First-principles data

compound & symmetry & functional & result & experiment \\
\hline
Ni (nickel) & - & rVV10 & elastic constant C12 153.3 GPa; elastic constant C44 123.6 GPa; largest spin moment on one atom 0.674 μB; Poisson's ratio (Hill average) 0.296; longitudinal speed of sound in a polycrystal 5.943 km/s; transverse speed of sound in a polycrystal 3.199 km/s & C12 = 150 GPa (fcc, single crystal, 300 K), C44 = 130.9 GPa (single crystal, 4 K, 10 MHz pulse-echo), ordered moment = 0.62 μB (for Ni, neutron scattering), Poisson's ratio = 0.31 (polycrystal, 295 K), longitudinal speed of sound = 5600 m/s (298 K), transverse speed of sound = 3.13 km/s \\
bcc elemental iron & Im3̄m & PBEsol & elastic constant C12 169.5 GPa; elastic constant C44 122.4 GPa; largest spin moment on one atom 2.102 μB & C12 = 134.7 GPa (α, single crystal), C44 = 116 GPa (α (ferrite), single crystal), ordered moment = 2.2 μB (for Fe, polarized neutron diffraction) \\